Computed values

According to MACE-MPA-0 (machine-learned potential), AlIrTi in P-62m, hexagonal has a GH of 68.31 GPa, a VRH Young's modulus of 180.1 GPa, an elastic tensor component C11 of 274.2 GPa, an elastic tensor component C12 of 150.8 GPa, an elastic tensor component C13 of 107.8 GPa and an elastic tensor component C33 of 224.8 GPa.

At the HSE06 level, HfSn2Se5Te in Cm shows a computed E_gap of 0.0 eV.

According to r²SCAN+D4, Zn3MgTe4 in P-4m2, tetragonal has a computed E_gap of 1.9 eV. In the lab, Zn3MgTe4 (alloy, F-43m) shows a band gap of 2.4 eV (UV-vis-NIR transmittance).

At the r2SCAN level, AgLuSr2F8 in I4/mmm, tetragonal shows a density ρ of 5.637 g/cm³, an avg. NN distance rNN of 2.325 Å, a unit-cell parameter a of 5.711 Å, a c-axis length of 11.02 Å and a mean Lu-site bond distance (CN = 8) of 2.262 Å.

According to EAM (force field), Fe4Ag5 in I4/mmm has an elastic tensor component C44 of 66.42 GPa, a Poisson's ratio (Voigt–Reuss–Hill average) of 0.334, an isotropic aggregate VP of 4.463 km/s, a S-wave velocity of the polycrystalline material of 2.227 km/s and an elastic Debye temperature θD of 301.2 K.

According to r2SCAN, MgZn3S4 in P-43m has a V/N of 20 Å³/atom.

According to LDA, SiCl3 in R-3, rhombohedral (external pressure of 8 GPa) has a lowest ω_opt(Γ) (< 0 if imaginary) of 72.53 1/cm.

According to GFN1-xTB (tight binding), Al5InAs3P3 in P3m1, trigonal (remark: without LO-TO splitting) has a highest Γ-point phonon frequency of 427 1/cm.

At the HSE06+D3(BJ) level, IrClBr3 in Cc shows a V/N of 26 Å³/atom.

According to HISS, B20 RuGe in P213 has a V/N of 14 Å³/atom.

At the r2SCAN level, RhCuTe4 in P2/m (at 8 GPa) shows a unit-cell parameter a of 5.042 Å, a unit cell dimension b of 3.890 Å, a c-axis length of 6.764 Å, a density ρ of 8.471 g/cm³, an avg. NN distance rNN of 2.589 Å and a distance from tellurium to the closest atom in its first coordination shell of 2.565 Å.

According to HSE06+D3(BJ), Ga2SeS in R3m, rhombohedral (-1% axial strain in the [1-100] direction) has a computed E_gap of 1.8 eV.